Computed values

VMnAgF₆ (#5) by PBE+U => lattice parameter along the a axis 16.16 Å, b lattice parameter 9.355 Å, cell length c 5.298 Å, conventional-cell β 90.10 degrees
ordered W₀.₅Mo₀.₅SeTe (#156), -0.8% uniaxial strain along [1-100] by rev-vdW-DF2 => lattice parameter along the a axis 3.399 Å, cell length c 27.17 Å, calculated density 8.426 g/cm^3, mean distance to the closest neighbouring atom 2.607 Å, d_min(Mo–first shell) 2.548 Å, maximum distance from Mo to its first-shell neighbors 2.722 Å
VTaN₂ (#156), at 1.5 GPa by PBEsol => lattice parameter along the a axis 3.051 Å, cell length c 5.724 Å, calculated density 9.354 g/cm^3, mean distance to the closest neighbouring atom 1.891 Å, d_min(Ta–first shell) 1.991 Å, maximum distance from Ta to its first-shell neighbors 2.102 Å
Ag2PbO2 (C2/c), -2% uniaxial strain along [100] by PBE => lattice parameter along the a axis 8.622 Å, b lattice parameter 9.181 Å, cell length c 6.196 Å, calculated density 8.132 g/cm^3, mean distance to the closest neighbouring atom 2.137 Å, d_min(Pb–first shell) 2.273 Å; vs experiment: Ag2PbO2 (C2/c): b = 8.704 Å (crystal structure refinement, on the paper's own axes)
PdSb2 (Pa-3) by PBEsol => lattice parameter along the a axis 6.464 Å, calculated density 8.608 g/cm^3, mean distance to the closest neighbouring atom 2.675 Å; vs experiment: a = 6.46 Å (cP12, X-ray diffraction), density = 8.625 g/cm³ (pyrite, 298 K)
ZrTi7N4 (Cm), -1% biaxial strain in the (001) plane by PBEsol => lattice parameter along the a axis 9.842 Å, b lattice parameter 6.023 Å, cell length c 5.023 Å, calculated density 5.381 g/cm^3, mean distance to the closest neighbouring atom 2.057 Å, d_min(Zr–first shell) 2.172 Å
AlGa₃In₂N₆ (#156) by PBE => lattice parameter along the a axis 3.319 Å, cell length c 16.31 Å, calculated density 5.868 g/cm^3, mean distance to the closest neighbouring atom 1.980 Å, d_min(N–first shell) 1.897 Å, maximum distance from N to its first-shell neighbors 2.200 Å
Ni₄Nd₃Ge₂Si₂ (#71) by PBE => lattice parameter along the a axis 4.245 Å, b lattice parameter 6.663 Å, cell length c 13.82 Å
Li₆SiWTe₈ (#111) by PBE => lattice parameter along the a axis 6.671 Å, cell length c 13.13 Å, calculated density 3.623 g/cm^3, mean distance to the closest neighbouring atom 2.633 Å, d_min(Te–first shell) 2.552 Å, maximum distance from Te to its first-shell neighbors 2.862 Å
Co₄ScSi (#187), -1.2% biaxial strain in the (0001) plane by PBE => lattice parameter along the a axis 4.829 Å, cell length c 3.819 Å, calculated density 6.647 g/cm^3, mean distance to the closest neighbouring atom 2.435 Å, d_min(Co–first shell) 2.364 Å, maximum distance from Co to its first-shell neighbors 2.416 Å
Cu₃Li₂F₆ (#12) by PBE => lattice parameter along the a axis 5.918 Å, b lattice parameter 5.539 Å, cell length c 8.633 Å, calculated density 3.816 g/cm^3, mean distance to the closest neighbouring atom 1.876 Å, conventional-cell β 101.6 degrees
MoNbN₂ (#187), at 10 GPa by r2SCAN => lattice parameter along the a axis 2.885 Å, cell length c 11.23 Å, calculated density 8.898 g/cm^3, mean distance to the closest neighbouring atom 2.172 Å, d_min(Mo–first shell) 2.154 Å, maximum distance from Mo to its first-shell neighbors 2.160 Å
ordered W₀.₃₇₅Mo₀.₆₂₅N (#187), -0.75% biaxial strain in the (0001) plane by r2SCAN => lattice parameter along the a axis 2.826 Å, cell length c 23.08 Å, calculated density 11.89 g/cm^3, mean distance to the closest neighbouring atom 2.153 Å, d_min(Mo–first shell) 2.130 Å, maximum distance from Mo to its first-shell neighbors 2.213 Å
Nb₂TaN₃ (#164) by PBE => lattice parameter along the a axis 3.126 Å, cell length c 7.619 Å, calculated density 10.53 g/cm^3, mean distance to the closest neighbouring atom 2.199 Å
CuScS₂ (#156) by PBE => lattice parameter along the a axis 3.755 Å, cell length c 6.025 Å, calculated density 3.896 g/cm^3, mean distance to the closest neighbouring atom 2.360 Å, d_min(Cu–first shell) 2.280 Å, maximum distance from Cu to its first-shell neighbors 2.326 Å; vs experiment: a = 3.733, c = 6.098 Å (diffraction)
Ni₆FeMn (#123), +2.4% biaxial strain in the (110) plane by PBEsol => lattice parameter along the a axis 3.517 Å, cell length c 7.174 Å, calculated density 8.669 g/cm^3, mean distance to the closest neighbouring atom 2.440 Å, d_min(Ni–first shell) 2.440 Å, maximum distance from Ni to its first-shell neighbors 2.534 Å
Fe₂₀Be₃C₆ (#225) by PBE => lattice parameter along the a axis 10.34 Å
Ni₁₀LaDy (#71) by PBE => lattice parameter along the a axis 4.916 Å, b lattice parameter 7.933 Å, cell length c 8.523 Å
TiSi₂O₆ (#21), -1.5% biaxial strain in the (001) plane by PBEsol => lattice parameter along the a axis 5.078 Å, b lattice parameter 9.292 Å, cell length c 5.934 Å, calculated density 2.372 g/cm^3, mean distance to the closest neighbouring atom 1.640 Å, d_min(Ti–first shell) 1.797 Å
NbTiN₂ (#12), -0.8% uniaxial strain along [100] by LDA => lattice parameter along the a axis 15.52 Å, b lattice parameter 3.016 Å, cell length c 5.264 Å, calculated density 7.227 g/cm^3, mean distance to the closest neighbouring atom 2.109 Å, d_min(Ti–first shell) 2.070 Å
Hf₄CN₂ (#119), -2.25% uniaxial strain along [110] by PBE => lattice parameter along the a axis 4.541 Å, cell length c 9.243 Å, calculated density 13.15 g/cm^3, mean distance to the closest neighbouring atom 2.242 Å, d_min(C–first shell) 2.273 Å, maximum distance from C to its first-shell neighbors 2.305 Å
PbSiCSn (Pmm2), -2% uniaxial strain along [010] by rev-vdW-DF2 => lattice parameter along the a axis 3.127 Å, b lattice parameter 3.344 Å, cell length c 8.547 Å, calculated density 6.800 g/cm^3, mean distance to the closest neighbouring atom 2.213 Å, d_min(Si–first shell) 1.833 Å
Hf₃Na₂Cl₈ (#160), +3% biaxial strain in the (11-20) plane by r2SCAN => lattice parameter along the a axis 7.184 Å, cell length c 21.34 Å, calculated density 4.624 g/cm^3, mean distance to the closest neighbouring atom 2.620 Å, d_min(Cl–first shell) 2.526 Å, maximum distance from Cl to its first-shell neighbors 2.901 Å
La2ScAlO6 (P4/mmm), at 7.5 GPa by r2SCAN => lattice parameter along the a axis 3.900 Å, cell length c 7.670 Å, calculated density 6.343 g/cm^3, mean distance to the closest neighbouring atom 2.052 Å, d_min(La–first shell) 2.692 Å, maximum distance from La to its first-shell neighbors 2.779 Å